DFT results

When a neutral Li interstitial in alpha-B (R-3m) (48-atom cell) is calculated with SCAN, the calculated largest energy gap near the Fermi level is 1.428 eV and the calculated electronic gap between occupied and empty levels is 0.000 eV. In the lab, undoped B (phase not stated) shows a band gap of 1.55 eV (298 K). When rutile MgF2 (under +1.5% of biaxial strain in the (001) plane) is calculated with PBE0@PBE, the calculated largest energy gap near the Fermi level is 9.788 eV and the calculated electronic gap between occupied and empty levels is 9.788 eV. In the lab, unstrained MgF2 (P42/mnm) shows a band gap of 12.2 eV. We ran optB88-vdW on neutral Si_i in Si (I41/amd, no. 141) (under +1% of biaxial strain in the (001) plane, 32-atom cell) and found that its calculated largest energy gap near the Fermi level is 0.542 eV and its calculated electronic gap between occupied and empty levels is 0.000 eV. Measurements on undoped Si (phase not stated) find a band gap of 1.17 eV (near 0 K). When monoclinic GaAlO3 is calculated with LAK, the calculated largest energy gap near the Fermi level is 3.912 eV and the calculated electronic gap between occupied and empty levels is 3.912 eV. Experiment gives GaAlO3 (alloy, R-3c) a band gap of 6.45 eV (film, XPS energy-loss onset). We ran PBE+D3(BJ)+SOC on Cl_S (site 2 of 2) in 4H-SnS2 (P63mc, no. 186) (6.25% Cl) and found that its calculated largest energy gap near the Fermi level is 1.010 eV and its calculated electronic gap between occupied and empty levels is 0.000 eV. When undoped SnS2 (4-layer polytype, P63mc) is measured, the band gap is 2.22 eV (optical absorption). We ran r²SCAN+D3(BJ) on Bi_S in WS2 (P63/mmc, no. 194) (1 in 16) and found that its calculated largest energy gap near the Fermi level is 0.665 eV and its calculated electronic gap between occupied and empty levels is 0.000 eV. Measurements on WS2 (layered van der Waals crystal, P63/mmc) find a band gap of 1.4 eV (300 K, ionic liquid-gated ambipolar transistor transfer curves). We ran DFT (r2SCAN) on N_O (next to 2 Ge and 1 Ti) in TiGeO4 (Cmmm, no. 65) (12.5% N) and found that its calculated largest energy gap near the Fermi level is 1.453 eV and its calculated electronic gap between occupied and empty levels is 1.453 eV. We ran DFT-PBE on Y_Zr in monoclinic ZrO2 (1 in 8) and found that its calculated largest energy gap near the Fermi level is 3.824 eV and its calculated electronic gap between occupied and empty levels is 0.000 eV. In the lab, undoped ZrO2 (P21/c) shows a band gap of 5.5 eV. We ran rev-vdW-DF2 on Ge2As2Te5 (P-3m1) and found that its calculated largest energy gap near the Fermi level is 0.300 eV and its calculated electronic gap between occupied and empty levels is 0.300 eV. When WMoTe4 (P-6m2, no. 187) is calculated with DFT (LDA), the calculated largest energy gap near the Fermi level is 0.725 eV and the calculated electronic gap between occupied and empty levels is 0.725 eV. We ran HSE06@PBE on Ta2O5 (Cmmm, no. 65) (under +1.5% of biaxial strain in the (001) plane) and found that its calculated largest energy gap near the Fermi level is 3.932 eV and its calculated electronic gap between occupied and empty levels is 3.932 eV. When unstrained Ta2O5 (Amm2) is measured, the band gap is 4.0 eV (powder, diffuse reflectance). We ran HSE06@PBE on Al_In in InGa3Se2S2 (P3m1, no. 156) (1 in 4) and found that its calculated largest energy gap near the Fermi level is 1.838 eV and its calculated electronic gap between occupied and empty levels is 1.838 eV. We ran HSE06@PBE on InGa2Al3N6 (Cm, no. 8) and found that its calculated largest energy gap near the Fermi level is 3.139 eV and its calculated electronic gap between occupied and empty levels is 3.139 eV. When HfZr3O8 (Pmm2, no. 25) is calculated with DFT (LDA), the calculated largest energy gap near the Fermi level is 4.022 eV and the calculated electronic gap between occupied and empty levels is 4.022 eV. When a neutral C vacancy (site 2 of 3) in SnSi5C6 (P31m) (36-atom cell) is calculated with DFT-PBEsol, the calculated largest energy gap near the Fermi level is 1.249 eV and the calculated electronic gap between occupied and empty levels is 0.000 eV. We ran hybrid DFT (HSE06) on a sheet of GaSe and found that its calculated largest energy gap near the Fermi level is 3.067 eV and its calculated electronic gap between occupied and empty levels is 3.067 eV.